PET-OMat-S (machine-learned potential) run on ordered Al0.5Ga0.5As in #115, (001) plane strained biaxially by +1.6% finished: volume = 24.1 Å^3/atom
rigid-ion Morse (force field) run on Li4ZrTiSi2O10 in #99, (001) plane strained biaxially by -1.2% (remark: doubtful: it relaxed to a cell whose proportions differ from the given one's by over 8%) finished: volume = 10.2 Å^3/atom
WC run on PbSi7 in #38 finished: volume = 22.0 Å^3/atom
PBEsol run on VW2CN2 in #156, at 2 GPa finished: volume = 11.5 Å^3/atom
r²SCAN+D3(BJ)-ATM run on cubic boron phosphide finished: volume = 11.6 Å^3/atom; vs measured: volume = 11.77 Å³/atom (diffraction)
PBEsol run on Ga3AlN4 in P-43m finished: volume = 11.1 Å^3/atom
MACE-MPA-0 (machine-learned potential) run on AgCuAl in #44 finished: volume = 14.7 Å^3/atom
Stillinger-Weber (force field) run on ordered ZnS0.5Se0.5 in #156 finished: volume = 21.4 Å^3/atom
PBEsol run on MoAg in #65, (001) plane strained biaxially by +1.6% finished: volume = 16.0 Å^3/atom
PBE run on SiTa in #119 finished: volume = 16.9 Å^3/atom
MACE-MPA-0 (machine-learned potential) run on V3Fe3Co2 in #115, (001) plane strained biaxially by -0.5% finished: volume = 11.9 Å^3/atom
PBEsol run on RhNiAl2 in #123 finished: volume = 12.6 Å^3/atom
PBEsol run on Pb2SSe in P4/mmm, +3% uniaxial strain along [001] finished: volume = 27.7 Å^3/atom
PBE+D3(BJ) run on rock-salt ZnO in Fm-3m finished: volume = 9.9 Å^3/atom; vs measured: ZnO (P63mc): volume = 11.90 Å³/atom (293 K, diffraction)
CHGNet 0.3.0 (machine-learned potential) run on Mg6CuSn in #38 finished: volume = 21.3 Å^3/atom
PBE+D3(BJ) run on WVS3Se in #156, (0001) plane strained biaxially by -0.8% finished: volume = 17.4 Å^3/atom